First-principles data

* tetragonal LuNi2B2C [I4/mmm]: PBEsol volume 10 Å³/atom
* rutile ZnF2 [P42/mnm]: HSE06 bulk modulus 108 GPa; vs experiment: bulk modulus = 105.15 GPa (rutile, 296 K, adiabatic, Hill average from single-crystal elastic constants, ultrasonic pulse)
* K2EuGeSe5 [P21/c]: BLYP (remark: it relaxed far from the starting structure) spin moment of Eu 6.78 μB
* zinc-blende MgS: r2SCAN-L formation energy -1.6 eV/atom; vs experiment: MgS (Fm-3m): formation enthalpy = -347 kJ/mol (298 K)
* A15 Nb3Ge [Pm-3n]: optB88-vdW net magnetic moment 0.0 μB/atom
* trigonal Mn4Nb2O9 [P-3c1]: PBE volume 12 Å³/atom; vs experiment: volume = 10.96 Å³/atom (diffraction)
* marcasite-type OsAs2: OFR2 formation energy -0.3 eV/atom
* AgAsSe2 [R-3m]: AM05 formation energy -0.1 eV/atom; vs experiment: AgAsSe2 (phase not stated): formation enthalpy = -54.4 kJ/mol (298 K, EMF)
* CrSb2 [Pnnm]: PBE0 volume 23 Å³/atom; vs experiment: volume = 22.59 Å³/atom (diffraction)
* vacancy-ordered double perovskite Cs2SnBr6 [Fm-3m]: revPBE volume 45 Å³/atom
* cubic Nb [Im-3m]: OFR2 lattice constant a 3.293 Å; vs experiment: a = 3.294 Å
* P-phase NaNbO3 [Pbcm], at the r²SCAN equilibrium geometry: LC-ωPBE calculated band gap 9.2 eV; vs experiment: band gap = 3.48 eV
* KF [Fm-3m]: r2SCAN longitudinal speed of sound 4.82 km/s, transverse speed of sound 2.66 km/s, Debye temperature 325 K; vs experiment: longitudinal speed of sound = 4.651 km/s (rock salt, 298 K, Hill average of single-crystal constants, ultrasonic pulse), transverse speed of sound = 2.548 km/s (NaCl structure, polycrystal, derived from elastic constants and density, VRH average), Debye temperature = 336 K (calorimetric, low-temperature limit)
* β-NiGa: OFR2 formation energy -0.3 eV/atom; vs experiment: formation enthalpy = -89.7 kJ/mol (give or take 0.02, by high-temperature direct synthesis calorimetry)
* sinoite (Si2ON2): rVV10 lattice constant a 8.951 Å, lattice constant b 5.529 Å, lattice constant c 4.897 Å; vs experiment: a = 8.871, b = 5.491, c = 4.85 Å (diffraction, on the paper's own axes)
* Ni3(BO3)2 kotoite: PBE spin moment of Ni 1.55 μB